crystal, symmetry, case, functional, remark, result, measured
Zn7Be8IrS16, "P1, triclinic", -, DFT-HSE06, -, theoretical E_gap 1.55 eV, -
MoZn7, "Fm-3m, cubic", Be interstitial (Be_i), DFT-r2SCAN, -, binding energy Eb of one inserted Be atom -1.34 eV; V(host + one Be atom) − V(host) 13.2 Å³; change in total cell magnetisation on addition of one beryllium atom 0.00 μB, -
AuPb4, "Ccce, orthorhombic", -, "r²SCAN, for its lowest face", -, surface energy 0.26 J/m²; WF 3.66 eV, -
NdCoSi2, Cmcm, "(100) surface, no spin", DFT-r2SCAN, -, vacuum work function 3.96 eV, -
BaTi2O5, "C2, monoclinic", "neutral Ti-site vacancy (V_Ti), under titanium-rich conditions", DFT-r2SCAN, -, E_form 12.46 eV, -
CuAu-ordered In0.5Ga0.5Sb, "P-4m2, tetragonal", -, DFT-r2SCAN, -, net magnetization 0.00 Bohr magnetons per atom, -
Bi4As2S3, P-3m1, -, r²SCAN+rVV10, -, average volume per atom 26.4 Å³/atom, -
TiTa4W3, "Pmmm, orthorhombic", -, DFT-r2SCAN, -, G-modulus 82 GPa; elastic modulus 218 GPa, -
K2ZnS2, Ibam, -, DFT-HSE06, -, theoretical E_gap 3.82 eV, "band gap = 3.9 eV (powder, diffuse reflectance)"
La3Re2O10, "C2/m, monoclinic", -, "r²SCAN, with faces that a learned potential relaxed and DFT didn't", -, "E_f (5 nm NP, from slabs relaxed by MLIP, not DFT) -2.743 eV/atom", -
Y6Ag5Tl, "Cmmm, orthorhombic", (010)-oriented surface, DFT-r2SCAN, -, specific surface energy 1.04 J/m², -
Li2ZnSnS4, "Pmn21, orthorhombic", -, "the study of doping limits (r²SCAN+rVV10, against HSE06's band edges)", -, "n-type doping limit below the conduction band minimum 0.81 eV; EF − EV at the p-type doping limit 0.93 eV; max(n-type doping limit below CBM, p-type doping limit above VBM) 0.93 eV", -
Fe2Co3Al, "P-3m1, trigonal", -, DFT-r2SCAN, 60% if the elements aren't told apart, fraction of the Wulff shape covered by the predominant {hkl} family 31 %, -
MgCrO4, "Cmcm, orthorhombic", -, r²SCAN+U, -, G-modulus 48 GPa; elastic modulus 118 GPa, -
ordered Sn0.5Ge0.5Te, "Pm, monoclinic", -, DFT-r2SCAN, -, G-modulus 20 GPa; elastic modulus 48 GPa, -
K2BeSe2, "Ibam, orthorhombic", -, "the study of doping limits (r²SCAN, against HSE06's band edges)", -, n-type doping limit below the conduction band minimum 0.85 eV; EF − EV at the p-type doping limit -0.15 eV, -
BaLa3Te4, "Cmmm, orthorhombic", -, r²SCAN+rVV10, -, mass density 6.21 g/cm^3; energy above the convex hull of competing phases 33 meV atom⁻¹; cohesive energy of the solid 4.99 eV/atom; DOS at the Fermi level 0.58 per eV per atom, -
NdZnAsO, "P4/nmm, tetragonal", -, DFT-r2SCAN, -, average volume per atom 18.4 Å³/atom, -
Zr2NbGe2, "P4/mbm, tetragonal", -, r²SCAN+rVV10, -, elongation of the Wulff polyhedron 1; Wulff shape flatness 1.01; weighted surface energy of the Wulff shape 2.25 J/m²; formation energy of a 5-nanometer particle -0.539 eV/atom; degree of sphericity of the equilibrium crystal habit 0.96, -
BeRe2O8, "P-3m1, trigonal", -, DFT-r2SCAN, -, Wulff shape flatness 1; proportion of the equilibrium crystal habit covered by {0001} faces 0.0 %, -
La12Y11ScO24(O2)12, Cm, -, DFT-HSE06, -, theoretical E_gap with SO coupling 5.44 eV, -
CuSbP2Te6, "R-3, rhombohedral", -, DD-r²SCANH with spin-orbit coupling, -, difference between the lowest direct and fundamental band gaps (E_dir − Eg) in DD-r2SCANH 0.25 eV, -
SrAgGe2, "Pnma, orthorhombic", -, DFT-r2SCAN, -, mass density 6.11 g/cm^3; energy above the convex hull of competing phases 21 meV atom⁻¹; cohesive energy of the solid 3.53 eV/atom; DOS at the Fermi level 0.26 per eV per atom, -
RuNb7Si8O32, "I-42m, tetragonal", -, DFT-PBEsol, -, enthalpy of formation -2.50 eV/atom, -